{"formula": "Cd2Zn2(SH)S3Br", "sg": "P21/m", "xc": "r2SCAN+rVV10", "formation energy [eV per atom]": -0.78}
{"formula": "TaVO5", "sg": "Pnma", "xc": "r2SCAN+U+rVV10", "volume [Å³ per atom]": 16.4, "measured": "volume 16.19 Å³/atom (diffraction)"}
{"formula": "BaHfN2", "sg": "P4/nmm", "xc": "HSE06", "complexity factor of the holes in HSE06": 1.8, "hole mass in HSE06, in the lightest direction [mₑ]": 0.46, "hole mass in HSE06, in the heaviest direction [mₑ]": 3.53, "least vertical distance from the holes' band to the next, near its edge, in HSE06 [eV]": 0.00, "assured complexity factor of the holes in HSE06": 1.6, "assured density-of-states mass of the holes in HSE06 [mₑ]": 0.79}
{"formula": "BeHfTe3", "sg": "Cmc21", "xc": "HSE06+D3", "volume [Å³ per atom]": 26.4}
{"formula": "FeBe2", "sg": "P3m1", "xc": "r2SCAN", "density [g/cm³]": 4.66, "energy above competing phases [meV/atom]": 74, "cohesive energy [eV/atom]": 4.25, "states at Fermi level [per eV per atom]": 0.31, "measured": "FeBe2 (P63/mmc): density 4.632 g/cm³ (X-ray density)"}
{"formula": "GaVCl3", "sg": "R3c", "xc": "r2SCAN+rVV10", "volume [Å³ per atom]": 22.6}
{"formula": "NiAu2Pb3Bi3", "sg": "P-62m", "xc": "r2SCAN", "formation energy [eV per atom]": 0.01}
{"formula": "HfV(PO4)3", "sg": "R-3", "xc": "r2SCAN", "net magnetic moment [μB per atom]": 0.00}
{"formula": "KBa3BiZn2Ge3O14", "sg": "P21", "xc": "r2SCAN", "formation energy [eV per atom]": -2.07}
{"formula": "CaHf2ZrN4", "sg": "R-3m", "xc": "the RPA on formation and cohesion (on r2SCAN's orbitals)", "remark": "from hcp Zr", "formation energy by the RPA [eV per atom]": -1.76}
{"formula": "LiAgZn4Al2O8(201)", "sg": "P21", "xc": "r2SCAN", "ionization potential [eV]": 5.87}
{"formula": "LiAg24Ca7F48", "sg": "Cmm2", "xc": "r2SCAN", "remark": "the magnetic order is undecided", "net magnetic moment [μB per atom]": 0.01}